DFT results

Within PET-MAD-S 1.6 (machine-learned potential), L12 ScPt3 [Pm-3m] (+4.5% uniaxial strain along [001], other dimensions held) is found to have a lowest optical phonon frequency at Γ (imaginary shown as negative) of 98.72 cm-1. Within PBE, LaPb3 [Pm-3m] (at 4 GPa) is found to have a near-Fermi-level density of states (DOS, window half-width ≈ 0.2 eV) of 0.662 states/eV per atom. KO3Br [R3m] was studied in r2SCAN, where its atomic volume equals 17 Å3/atom. Experiment gives KO3Br (R3m) a volume of 16.95 Å³/atom (diffraction). Within PET-OMat-S (machine-learned potential), Al3NP2 [Imm2, No. 44] is found to have a lowest optical phonon frequency at Γ (imaginary shown as negative) of 147.5 cm-1, an orientation-averaged phonon thermal conductivity at 300 K of 39.35 W/(m·K) and a lattice thermal conductivity (κxx + κyy + κzz)/3 at 300 K with one isotope per element of 39.35 W/(m·K). Within PBEsol, beta-cristobalite SiO2 [I-42d, No. 122] (remark: doubtful) is found to have a lattice thermal conductivity κ⊥ (normal to c) at 300 K of 10.51 W/(m·K) and a lattice thermal conductivity (κxx + κyy + κzz)/3 at 300 K with one isotope per element of 10.16 W/(m·K). As measured, SiO2 (P3221) has a thermal conductivity of 6.21 W/(m K) (in the basal plane, 300 K, TPRC recommended value from measurements). fluorite CaF2 was studied in HSE06@PBE, where its calculated band-gap energy equals 9.5 eV. Experiment gives CaF2 (Fm-3m) a band gap of 12.1 eV. Within rev-vdW-DF2, antifluorite Li2S [Fm-3m] (+3% biaxial strain in the (110) plane) is found to have an E_strain of 7.698 meV per atom and an average in-plane stress (σxx + σyy)/2 (tensile > 0) of 2.610 GPa. bcc Mo was studied in PBEsol, where its near-Fermi-level density of states (DOS, window half-width ≈ 0.2 eV) equals 0.622 states/eV per atom, its average Fermi velocity equals 8.043 10⁵ m/s, its shear modulus (VRH average) equals 128.7 GPa, its E_Hill equals 334.8 GPa, its stiffness matrix element C11 equals 497.2 GPa and its stiffness matrix element C12 equals 171.3 GPa. Experimentally, it has a shear modulus of 117 GPa (297 K), a Young's modulus of 325 GPa (293 K), a C11 of 460 GPa (single crystal, 293 K, ultrasonic) and a C12 of 176 GPa (bcc, single crystal, 298 K). Within PBE, zincblende ZnS ((001)-plane biaxial strain: -1.5%) is found to have a calculated band-gap energy of 2.2 eV. In experiments on unstrained ZnS (zincblende, F-43m), the band gap is 3.8 eV (direct). GaScYN3 [P3m1, No. 156] was studied in PBEsol, where its shear modulus (VRH average) equals 81.13 GPa, its E_Hill equals 213.8 GPa, its stiffness matrix element C11 equals 348.6 GPa, its stiffness matrix element C12 equals 140.6 GPa and its stiffness matrix element C13 equals 100.7 GPa. Within PBEsol, rocksalt CsCl is found to have a shear modulus (VRH average) of 6.71 GPa, an E_Hill of 17.50 GPa, a stiffness matrix element C11 of 34.34 GPa, a stiffness matrix element C12 of 5.05 GPa and a stiffness matrix element C44 of 3.74 GPa. In experiments on CsCl (cubic, Pm-3m), the shear modulus is 10 GPa (polycrystal, 293 K) and the Young's modulus is 25 GPa (293 K, polycrystal average from single-crystal data). Within rev-vdW-DF2, D022 Al3Ta is found to have an atomic volume of 16 Å3/atom. In experiments on it, the volume is 15.75 Å³/atom (293 K, diffraction).